Relaxed structures from a DFT study of 2H-MoS2 (P63/mmc) with Br on 1% of the S sites (3.7×10²⁰ cm⁻³); bulk layered crystal, periodic array of neutral dopants, at the undoped r2SCAN+rVV10 lattice

They can include metastable forms, forms that only their symmetry keeps from distorting, and reference structures, such as a clean host or a free molecule. Many lattices were held, and may come from another functional.

A doped cell (1 Br, 50 Mo and 99 S atoms, net moment 0.9 μB), relaxed in r2SCAN+rVV10 on the undoped crystal's lattice:
150
Lattice="0 0 -12.4361 7.933 -13.7404 0 -7.933 -13.7404 0" pbc="T T T"
S 0 -23.815 -10.896
S -1.588 -21.065 -10.89
S 1.588 -21.065 -10.89
S -3.173 -18.32 -10.886
S 0 -18.319 -10.886
S 3.173 -18.32 -10.886
S -4.757 -15.575 -10.89
S -1.585 -15.573 -10.886
S 1.585 -15.573 -10.886
S 4.757 -15.575 -10.89
S -6.345 -12.825 -10.896
S -3.169 -12.825 -10.89
S 0 -12.825 -10.886
S 3.169 -12.825 -10.89
S 6.345 -12.825 -10.896
S -4.757 -10.075 -10.892
S -1.585 -10.076 -10.887
S 1.585 -10.076 -10.887
S 4.757 -10.075 -10.892
S -3.172 -7.327 -10.887
S 0 -7.328 -10.885
S 3.172 -7.327 -10.887
S -1.587 -4.582 -10.887
S 1.587 -4.582 -10.887
S 0 -1.835 -10.892
Mo 0 -25.649 -9.339
Mo -1.588 -22.899 -9.336
Mo 1.588 -22.899 -9.336
Mo -3.174 -20.152 -9.329
Mo 0 -20.152 -9.33
Mo 3.174 -20.152 -9.329
Mo -4.76 -17.405 -9.329
Mo -1.586 -17.404 -9.327
Mo 1.586 -17.404 -9.327
Mo 4.76 -17.405 -9.329
Mo -6.346 -14.658 -9.336
Mo -3.173 -14.657 -9.33
Mo 0 -14.657 -9.327
Mo 3.173 -14.657 -9.33
Mo 6.346 -14.658 -9.336
Mo -4.758 -11.908 -9.336
Mo -1.586 -11.908 -9.329
Mo 1.586 -11.908 -9.329
Mo 4.758 -11.908 -9.336
Mo -3.172 -9.16 -9.33
Mo 0 -9.16 -9.327
Mo 3.172 -9.16 -9.33
Mo -1.586 -6.412 -9.327
Mo 1.586 -6.412 -9.327
Mo 0 -3.665 -9.33
S 0 -23.812 -7.785
S -1.587 -21.07 -7.773
S 1.587 -21.07 -7.773
S -3.173 -18.321 -7.77
S 0 -18.321 -7.769
S 3.173 -18.321 -7.77
S -4.761 -15.572 -7.773
S -1.587 -15.572 -7.769
S 1.587 -15.572 -7.769
S 4.761 -15.572 -7.773
S -6.342 -12.827 -7.785
S -3.174 -12.824 -7.773
S 0 -12.824 -7.77
S 3.174 -12.824 -7.773
S 6.342 -12.827 -7.785
S -4.762 -10.077 -7.775
S -1.587 -10.076 -7.77
S 1.587 -10.076 -7.77
S 4.762 -10.077 -7.775
S -3.174 -7.329 -7.77
S 0 -7.328 -7.768
S 3.174 -7.329 -7.77
S -1.586 -4.58 -7.77
S 1.586 -4.58 -7.77
S 0 -1.83 -7.775
Br 0 -25.649 -4.951
S -1.599 -22.874 -4.667
S 1.599 -22.874 -4.667
S -3.177 -20.148 -4.661
S 0 -20.145 -4.662
S 3.177 -20.148 -4.661
S -4.757 -17.41 -4.661
S -1.586 -17.404 -4.661
S 1.586 -17.404 -4.661
S 4.757 -17.41 -4.661
S -6.33 -14.68 -4.667
S -3.166 -14.66 -4.662
S 0 -14.657 -4.661
S 3.166 -14.66 -4.662
S 6.33 -14.68 -4.667
S -4.731 -11.911 -4.667
S -1.581 -11.908 -4.661
S 1.581 -11.908 -4.661
S 4.731 -11.911 -4.667
S -3.174 -9.161 -4.66
S 0 -9.16 -4.663
S 3.174 -9.161 -4.66
S -1.586 -6.412 -4.663
S 1.586 -6.412 -4.663
S 0 -3.663 -4.66
Mo 0 -23.764 -3.112
Mo -1.589 -21.061 -3.104
Mo 1.589 -21.061 -3.104
Mo -3.172 -18.32 -3.102
Mo 0 -18.318 -3.103
Mo 3.172 -18.32 -3.102
Mo -4.754 -15.579 -3.104
Mo -1.584 -15.574 -3.103
Mo 1.584 -15.574 -3.103
Mo 4.754 -15.579 -3.104
Mo -6.3 -12.851 -3.112
Mo 6.3 -12.851 -3.112
Mo -3.165 -12.826 -3.104
Mo 0 -12.826 -3.102
Mo 3.165 -12.826 -3.104
Mo -4.765 -10.079 -3.106
Mo -1.585 -10.075 -3.103
Mo 1.585 -10.075 -3.103
Mo 4.765 -10.079 -3.106
Mo -3.172 -7.328 -3.103
Mo 0 -7.328 -3.104
Mo 3.172 -7.328 -3.103
Mo -1.586 -4.582 -3.103
Mo 1.586 -4.582 -3.103
Mo 0 -1.827 -3.106
S 0 -25.649 -1.619
S -1.582 -22.894 -1.545
S 1.582 -22.894 -1.545
S -3.175 -20.151 -1.543
S 3.175 -20.151 -1.543
S 0 -20.148 -1.543
S -4.759 -17.407 -1.543
S -1.586 -17.404 -1.544
S 1.586 -17.404 -1.544
S 4.759 -17.407 -1.543
S -6.338 -14.656 -1.545
S -3.169 -14.659 -1.543
S 0 -14.657 -1.544
S 3.169 -14.659 -1.543
S 6.338 -14.656 -1.545
S -4.756 -11.916 -1.545
S -1.584 -11.908 -1.543
S 1.584 -11.908 -1.543
S 4.756 -11.916 -1.545
S -3.177 -9.162 -1.547
S 0 -9.159 -1.545
S 3.177 -9.162 -1.547
S -1.586 -6.413 -1.545
S 1.586 -6.413 -1.545
S 0 -3.66 -1.547

A doped cell (1 Br, 50 Mo and 99 S atoms, net moment 1 μB), relaxed in r2SCAN+rVV10 on the undoped crystal's lattice:
150
Lattice="0 0 -12.4361 7.933 -13.7404 0 -7.933 -13.7404 0" pbc="T T T"
S 0 -23.814 -10.898
S -1.588 -21.064 -10.891
S 1.588 -21.064 -10.892
S -3.173 -18.32 -10.886
S -0.001 -18.318 -10.887
S 3.172 -18.32 -10.888
S -4.756 -15.575 -10.889
S -1.586 -15.573 -10.886
S 1.585 -15.573 -10.887
S 4.756 -15.576 -10.892
S -6.345 -12.825 -10.897
S -3.169 -12.826 -10.889
S -0.001 -12.825 -10.886
S 3.169 -12.825 -10.891
S 6.344 -12.825 -10.898
S -4.756 -10.074 -10.893
S -1.585 -10.076 -10.886
S 1.585 -10.076 -10.887
S 4.756 -10.074 -10.894
S -3.172 -7.327 -10.887
S 0 -7.328 -10.885
S 3.172 -7.327 -10.887
S -1.587 -4.582 -10.887
S 1.587 -4.581 -10.886
S 0 -1.836 -10.893
Mo -0.001 -25.648 -9.342
Mo -1.589 -22.899 -9.338
Mo 1.589 -22.898 -9.34
Mo -3.174 -20.152 -9.329
Mo 0 -20.152 -9.331
Mo 3.174 -20.152 -9.33
Mo -4.76 -17.405 -9.329
Mo -1.587 -17.404 -9.327
Mo 1.586 -17.404 -9.328
Mo 4.759 -17.405 -9.33
Mo -6.346 -14.659 -9.337
Mo -3.173 -14.657 -9.329
Mo 0 -14.656 -9.327
Mo 3.173 -14.657 -9.331
Mo 6.345 -14.66 -9.34
Mo -4.758 -11.908 -9.337
Mo -1.586 -11.908 -9.329
Mo 1.586 -11.908 -9.329
Mo 4.757 -11.907 -9.338
Mo -3.172 -9.16 -9.33
Mo 0 -9.16 -9.327
Mo 3.172 -9.16 -9.331
Mo -1.587 -6.412 -9.328
Mo 1.586 -6.412 -9.327
Mo 0 -3.665 -9.33
S 0.001 -23.81 -7.79
S -1.587 -21.07 -7.775
S 1.587 -21.07 -7.775
S -3.174 -18.321 -7.77
S 0 -18.322 -7.77
S 3.173 -18.321 -7.77
S -4.762 -15.572 -7.772
S -1.587 -15.572 -7.769
S 1.588 -15.572 -7.77
S 4.761 -15.572 -7.775
S -6.343 -12.826 -7.787
S -3.175 -12.823 -7.772
S 0 -12.824 -7.77
S 3.174 -12.824 -7.775
S 6.341 -12.829 -7.79
S -4.762 -10.077 -7.776
S -1.588 -10.076 -7.77
S 1.588 -10.076 -7.771
S 4.762 -10.077 -7.777
S -3.174 -7.328 -7.77
S 0 -7.328 -7.768
S 3.174 -7.329 -7.771
S -1.587 -4.579 -7.77
S 1.586 -4.579 -7.77
S -0.001 -1.83 -7.776
Br -0.074 -25.606 -4.989
S -1.606 -22.87 -4.672
S 1.603 -22.875 -4.667
S -3.178 -20.146 -4.662
S -0.002 -20.144 -4.665
S 3.177 -20.147 -4.663
S -4.758 -17.406 -4.659
S -1.588 -17.402 -4.66
S 1.585 -17.404 -4.662
S 4.757 -17.41 -4.663
S -0.003 -14.656 -4.66
S 3.165 -14.659 -4.665
S 6.333 -14.683 -4.667
S -1.585 -11.909 -4.659
S 1.579 -11.908 -4.662
S 4.723 -11.907 -4.672
S -3.172 -9.162 -4.661
S 0.001 -9.161 -4.662
S 3.173 -9.16 -4.662
S -1.584 -6.414 -4.666
S 1.588 -6.412 -4.662
S 0.002 -3.664 -4.661
S -6.332 -14.66 -4.646
S -3.173 -14.657 -4.65
S -4.749 -11.919 -4.646
Mo -0.008 -23.777 -3.133
Mo -1.591 -21.061 -3.105
Mo 1.587 -21.06 -3.108
Mo -3.173 -18.321 -3.101
Mo -0.001 -18.318 -3.104
Mo 3.172 -18.32 -3.104
Mo -4.756 -15.584 -3.091
Mo -1.585 -15.574 -3.099
Mo 1.584 -15.573 -3.104
Mo 4.752 -15.577 -3.108
Mo -3.161 -12.822 -3.091
Mo 0.001 -12.824 -3.101
Mo 3.164 -12.825 -3.105
Mo 6.308 -12.837 -3.133
Mo -4.76 -10.074 -3.104
Mo -1.584 -10.076 -3.102
Mo 1.587 -10.077 -3.103
Mo 4.764 -10.079 -3.108
Mo -3.17 -7.328 -3.105
Mo 0.001 -7.329 -3.105
Mo 3.174 -7.328 -3.103
Mo -1.586 -4.583 -3.105
Mo 1.588 -4.582 -3.102
Mo -0.002 -1.833 -3.104
Mo -6.285 -12.86 -3.045
S 0 -25.649 -1.616
S -1.575 -22.899 -1.551
S 1.576 -22.897 -1.556
S 6.338 -14.649 -1.556
S 4.764 -11.919 -1.551
S -3.175 -20.153 -1.543
S 3.174 -20.152 -1.546
S 0 -20.149 -1.546
S -4.758 -17.415 -1.538
S -1.585 -17.406 -1.543
S 1.586 -17.404 -1.546
S 4.76 -17.406 -1.546
S -6.34 -14.683 -1.52
S -3.166 -14.66 -1.536
S 0.002 -14.657 -1.543
S 3.17 -14.658 -1.546
S -4.733 -11.901 -1.52
S -1.576 -11.905 -1.538
S 1.586 -11.907 -1.543
S -3.173 -9.157 -1.546
S 0.002 -9.159 -1.545
S 3.178 -9.163 -1.547
S -1.586 -6.413 -1.547
S 1.586 -6.415 -1.545
S -0.003 -3.665 -1.546
